DFT results

## Pt2CoSc3 (P4/mmm)
BEEF-vdW results
mean density of states in a window of roughly ±0.4 eV centred on EF: 0.599 states/eV per atom
degree of spin polarisation around EF: 4.72 %
highest spin magnetic moment among all atomic sites: 1.054 μB

## Al2LaC2 (P-3m1)
r²SCAN results
electron-phonon resistivity at 300 K: 25.5 μΩ·cm

## KCuTe (P-6m2)
HSE06 results
theoretical bandgap: 1.57 eV

## Ga2PtPdCa (I-4m2), at the lattice parameters of CaPdCuGa2
PBEsol results
phonon-limited basal-plane resistivity at 300 K: 22.72 μΩ·cm
ρc (phonon-limited, 300 K): 20.84 μΩ·cm
electron-phonon mass enhancement parameter λ: 0.479
mean free path of electrons at 300 K: 6.392 nm

## InIBr2 (Cm)
HSE06+BSE results
EB of the lowest-lying direct exciton: 0.864 eV

## AlZn2La3Mg3 (P-62m)
HSEsol results
single-crystal elastic constant C33: 82.78 GPa
single-crystal elastic constant C44: 39.58 GPa
ν (Hill average): 0.294
longitudinal wave speed cL in a polycrystal: 4.086 km s⁻¹
vt (polycrystal): 2.207 km s⁻¹
Debye temperature ΘD from the average sound velocity: 250.0 K

## Ti3Sn (Pm-3m)
r²SCAN results
remark: without LO-TO splitting
highest Γ-point phonon frequency: 249 cm-1

## AgAlSe2 (P42/m)
WC results
remark: doubtful: it includes the strain energy of another functional's geometry
relative energy vs. the I-42d polymorph: 74.21 meV/atom

## InTa8 (I4/mmm)
PBEsol results
mean density of states in a window of roughly ±0.2 eV centred on EF: 0.960 states/eV per atom
single-crystal elastic constant C11: 205.3 GPa
single-crystal elastic constant C12: 211.8 GPa
single-crystal elastic constant C13: 153.7 GPa
single-crystal elastic constant C33: 269.6 GPa
single-crystal elastic constant C44: 92.88 GPa

## orthorhombic PbCsBr3 (Pnma)
HSE06 results
average volume per atom: 39.6 Å³ per atom
measured: volume = 39.66 Å³/atom (293 K, diffraction)

## HfBaAs2O8 (C2/m)
r²SCAN results
remark: without LO-TO splitting
highest Γ-point phonon frequency: 960 cm-1

## Co2LaB2 (I4/mmm), -1% (001) biaxial strain
r²SCAN results
electron-phonon resistivity at 300 K: 21.8 μΩ·cm
measured: unstrained Co2LaB2 (I4/mmm): resistivity = 70 μΩ cm (polycrystal, 300 K, DC four-probe)

## NbVO5 (P4/nmm), at 9 GPa
LDA+U results
theoretical Eg (direct): 1.848 eV

## N2S3O (Cc)
rVV10 results
remark: without LO-TO splitting
highest Γ-point phonon frequency: 1020 cm-1

## HgCu2GeS2Te2 (C2), -2% (010) biaxial strain
HISS results
average volume per atom: 23.5 Å³ per atom

## kesterite ZnCu2GeS4 (I-4)
r²SCAN results
cell parameter a: 5.307 Å
c: 10.53 Å
theoretical density: 4.406 g/cm^3
nearest-neighbor distance averaged over all atoms: 2.274 Å
average bond length from Cu to its 4 closest atoms: 2.292 Å
measured: a = 5.342, c = 10.51 Å (X-ray diffraction); ZnCu2GeS4 (tetragonal): density = 4.3561 g/cm³ (calculated from X-ray cell)